DFT results

| Formula | Space group | System | Method | Volume per atom [Å³ per atom] | experimental value |
|---|---|---|---|---|---|
| lead antimonide (Pb3Sb2) | R-3m | spin-unpolarized | r2SCAN+rVV10 | 32.5 | - |
| Li3YCo2Zr2N6 | Cm | - | r²SCAN | 11.1 | - |
| Mn4CoSiB2 | C2/m | - | r²SCAN | 10.1 | - |
| yttrium zirconium telluride (YZr2Te3) | I4/mmm | - | r2SCAN+rVV10 | 27.8 | - |
| intermetallic Co2NiIn7 | I4/mmm | - | r²SCAN | 19.7 | - |
| YPdRuO5 | Pbam | - | r²SCAN | 11.9 | - |
| lutetium iron cobalt carbide (Lu2FeCoC2) | Pmmm | - | PBEsol | 13.9 | - |
| vanadium oxide (VO2) | Pbcn | - | r2SCAN+U | 9.8 | VO2 (P21/c): volume = 9.84 Å³/atom (diffraction) |
| yttrium tantalum sulfide (Y2TaS5) | P-1 | - | r2SCAN+rVV10 | 23.6 | - |
| Ca3MoO5 | P21/c | - | r²SCAN | 12.9 | - |
| La6O8(O2) | C2/m | - | r²SCAN | 15.9 | - |
| NiCr2ZrO6 | R3 | - | r2SCAN+U | 10.5 | - |
| copper zinc oxide (Cu3Zn2O5) | P-4m2 | - | r²SCAN | 11.2 | - |
| ThTe2I2 | C2/m | - | r2SCAN+rVV10 | 40.1 | volume = 39.44 Å³/atom (diffraction) |
| ruthenium oxide (Ru3O4) | C222_1 | - | r²SCAN | 10.9 | - |
| cobalt titanium sulfide (Co3TiS5) | I-4 | - | r2SCAN+rVV10 | 16.3 | - |